Simulation summary

Sr<sub>2</sub>NiP<sub>2</sub>O<sub>8</sub> [#14] by r2SCAN+U => net spin moment 0.05 μB per atom
Fr2YbInI6 [Fm-3m] by r2SCAN+rVV10 => net spin moment 0.00 μB per atom
PdRhCoTa [#47] by r2SCAN meta-GGA => net spin moment 0.00 μB per atom
Np<sub>4</sub>LiO<sub>12</sub> [#2] by r2SCAN meta-GGA => net spin moment 0.06 μB per atom
MgCo4B4 [P42/nmc] by r2SCAN meta-GGA => net spin moment 0.00 μB per atom
GaPdZr<sub>2</sub> [#38] by r2SCAN meta-GGA => net spin moment 0.09 μB per atom
AgNiCa<sub>4</sub> [#15] by r2SCAN meta-GGA => net spin moment 0.00 μB per atom
PaScNa<sub>2</sub>Te<sub>4</sub> [#10] by r2SCAN+rVV10 => net spin moment 0.00 μB per atom
Co2NiPt [P4/mmm] by r2SCAN meta-GGA => net spin moment 1.28 μB per atom
Ga<sub>2</sub>CoMn [#123] by r2SCAN meta-GGA => net spin moment 0.00 μB per atom; vs observed: Ga2CoMn (Fm-3m): saturation moment per atom = 0.335 μB (5 K, magnetometry)
Ta6Mo5Fe [Immm] by r2SCAN meta-GGA => net spin moment 0.00 μB per atom
Al<sub>16</sub>Ru<sub>7</sub>Ti<sub>6</sub> [#225] by r2SCAN meta-GGA => net spin moment 0.00 μB per atom
CuKSbBr<sub>6</sub> [#5] by r2SCAN+rVV10 => net spin moment 0.00 μB per atom
CrIn<sub>2</sub>TlBr<sub>6</sub> [#14] by r2SCAN+U+rVV10 => net spin moment 0.30 μB per atom
UZr2Se6 [P-31m] by r2SCAN+rVV10 => net spin moment 0.00 μB per atom
Fr3Mn2O8 [R-3m] by r2SCAN+U => net spin moment 0.08 μB per atom